tetragonal CaScAs (P4/nmm, no. 129) by MACE-MPA-0 (machine-learned potential) (remark: without LO-TO splitting) → top zone-centre optical mode 254 1/cm
stannite-type Cu₂CdSnTe₄, -0.8% uniaxial strain parallel to [001] by MACE-MPA-0 (machine-learned potential) (remark: without LO-TO splitting) → top zone-centre optical mode 173 1/cm [measured: unstrained Cu2CdSnTe4 (I-42m): highest zone-centre phonon 196 cm⁻¹ (powder, Raman)]
trigonal Hf₂SnSSe₅ (P3m1, no. 156), +0.8% uniaxial strain parallel to [112̄0] by PET-OMAD-S+D3(BJ) (machine-learned potential) (remark: without LO-TO splitting) → top zone-centre optical mode 292 1/cm
cubic MgHfNi₂ (Fm3̄m, no. 225) by SevenNet-0 (machine-learned potential) (remark: without LO-TO splitting) → top zone-centre optical mode 281 1/cm
rhombohedral AgAl₄ (R3̄m, no. 166), -1% uniaxial strain parallel to [112̄0] by HSE06 hybrid DFT (remark: without LO-TO splitting) → top zone-centre optical mode 329 1/cm
orthorhombic Cu₂GeS₃ (Imm2, no. 44), +1.2% uniaxial strain parallel to [001] by DFT (PBEsol) (remark: without LO-TO splitting) → top zone-centre optical mode 386 1/cm
2H-NbSe₂ by rVV10 (remark: without LO-TO splitting) → top zone-centre optical mode 281 1/cm
hexagonal ordered Hf₁.₅Zr₀.₅NbN₃ (P6̄m2, no. 187) by DFT (PBEsol) (remark: without LO-TO splitting) → top zone-centre optical mode 660 1/cm
monoclinic SeOF₂ (P2₁/m, no. 11), under 1 GPa pressure by HSE06+D3 (remark: without LO-TO splitting) → top zone-centre optical mode 1050 1/cm
trigonal Ba₃P₂O₂Se₆ (P3̄m1, no. 164) by DFT (PBEsol) (remark: without LO-TO splitting) → top zone-centre optical mode 1051 1/cm
hexagonal Ti₆InSi (P6̄m2, no. 187) by DFT (PBEsol) (remark: without LO-TO splitting) → top zone-centre optical mode 281 1/cm
orthorhombic ordered Mg₀.₅Zn₀.₅O (Pmn2₁, no. 31) by r2SCAN meta-GGA (remark: without LO-TO splitting) → top zone-centre optical mode 600 1/cm